Calculated properties

compound, space group, system, method, remark, result, experiment
AgCu2NiF7, P-1, -, PBE+U, -, volume 12.9 Å³/atom, -
Pb3C2Ge, P3m1, -, PET-OMat-S (machine-learned potential), without LO-TO splitting, highest zone-center phonon 438 cm-1, -
L12 Ni₃Pt, -, -, DFT (PBEsol), -, volume 11.7 Å³/atom, -
LaBi₂O₄Cl, P4/mmm, -, PBEsol+D3(BJ), -, calculated band gap 1.11 eV, "LaBi2O4Cl (P21/c): band gap 2.79 eV (powder, optical absorption edge)"
ThCN, C2/m, -2% biaxial strain in the (100) plane, HSE06 hybrid DFT, -, calculated band gap 2.02 eV, -
PbSi₂CGe₂, Imm2, -, r2SCAN meta-GGA, -, calculated band gap 0.00 eV, -
RhCo₃, Pm-3m, -, DFT (PBEsol), -, density of states within about 0.2 eV of the Fermi level 1.346 states/eV per atom; mean Fermi velocity 2.799 10⁵ m/s; spin polarisation near the Fermi level -50.28 %; largest spin moment on one atom 1.764 μB, -
MoP, P6₃/mmc, -, optB88-vdW, doubtful: it relaxed to a cell whose proportions differ from the given one's by over 8%, density of states within about 0.2 eV of the Fermi level 0.798 states/eV per atom; mean Fermi velocity 4.172 10⁵ m/s, -
tetragonal HfO₂, -, +2% biaxial strain in the (001) plane, PBE0@PBE, -, calculated band gap 6.92 eV, "HfO2 (phase not stated): band gap 5.6 eV (approximate, gate dielectric)"
Ce2CoZrO6, Fm-3m, -, r2SCAN meta-GGA, -, largest spin moment on one atom 2.622 μB, -
Ga2AlN3, P63mc, -, PET-OMAD-S (machine-learned potential), -, energy relative to the P3m1 order with 17% unlike pairs 0.292 meV/atom, -
Ti2ZrCN2, P3m1, -, r2SCAN meta-GGA, -, lattice constant a 3.116 Å; lattice constant c 7.602 Å; density 5.896 g/cm³; mean distance to the nearest neighbour 2.170 Å; shortest distance from C to its first shell of neighbours 2.156 Å; longest distance from C to its first shell of neighbours 2.264 Å, -